At the HSE level, HfTiMnAu (space group P4mm) shows a calculated band gap Eg of 0.00 eV.
At the HSE level, Bi2 Ir1 (space group Fm-3m, cubic) (remark: doubtful: it includes the strain energy of another functional's geometry) shows an E_form of -0.04 eV per atom.
According to LDA, CmPd2 (space group Fd-3m, cubic) (remark: not the ground state) has a density of states N(E) averaged over approximately EF ± 0.2 eV of 0.501 states/eV per atom, a DOS spin polarization near EF of -20.65 % and a maximum spin magnetic moment on a single atom of 6.600 μ_B.
At the LDA level, As1 Cs1 S1 Te1 (space group R3m, rhombohedral) (remark: without LO-TO splitting) shows a highest-frequency Γ mode without LO–TO splitting of 243 cm-1.
According to MS1, tiemannite (mercuric selenide) (-3% biaxial strain in the (111) plane, other dimensions held) has an energy difference ΔE with respect to the unstrained lattice of 20.04 meV atom⁻¹ and a mean in-plane normal stress in the tension-positive convention of -3.766 GPa.
At the HSE level, Ge1 In1 O7 Si1 Y1 (space group P1, triclinic) shows an average volume per atom of 12.9 Å³ per atom.
At the GW (G₀W₀@HSE06) level, Cl3 K2 Rb1 (space group P-3m1, trigonal) shows a calculated minimum direct band gap of 8.371 eV.
At the HSE level, Li2O (space group Fm-3m) (+1.5% uniaxial strain along [001]) shows a calculated band gap Eg of 6.60 eV. In the lab, unstrained Li2O (Fm-3m) shows an optical gap of 6.6 eV (optical absorption).
At the PET-MAD-S 1.6 (machine-learned potential) level, Br1 Cl3 K1 Rb1 Tl2 (space group Pm, monoclinic) shows an E_form of -1.68 eV per atom.
According to r²SCAN, B6N5Sb (space group Pmm2) has a calculated density of 4.614 g/cm³, an average distance from each atom to its closest neighbor of 1.670 Å, a lattice parameter a of 2.634 Å, a b-axis lattice constant of 9.263 Å, a c of 3.785 Å and an average distance from the Sb site to its 4 nearest neighbors of 2.306 Å.
At the HSE level, K1 O2 Rb5 Te1 (space group P4/mmm, tetragonal) shows a calculated density of 3.008 g/cm³, an average distance from each atom to its closest neighbor of 2.865 Å, a lattice parameter a of 5.519 Å, a c of 11.35 Å and an average distance from the K site to its 2 nearest neighbors of 2.529 Å.
According to rMS-RPBEl, Ag2 Ge1 Si1 Te4 (space group Fmm2, orthorhombic) (remark: doubtful: the gap is so narrow that the bands may be crossed or inverted) has a calculated band gap Eg of 0.02 eV.
At the GGA-PBEsol level, Zr2Ti2PbGa (space group I4mm) shows a calculated band gap Eg of 0.00 eV.
At the HSE level, TaCoIrAl (space group Pmmm) (on the lattice of TaRuIrAl) shows a net spin moment of 0.42 μB/atom.
At the GGA-PBEsol level, SrPd2Al3 (space group P6/mmm) shows a density of states N(E) averaged over approximately EF ± 0.2 eV of 0.605 states/eV per atom.
At the LDA level, L1₂-ordered Pt3Ag (+0.8% biaxial strain in the (001) plane) shows a lowest zone-center optical phonon frequency (negative if imaginary) of 120.6 cm-1.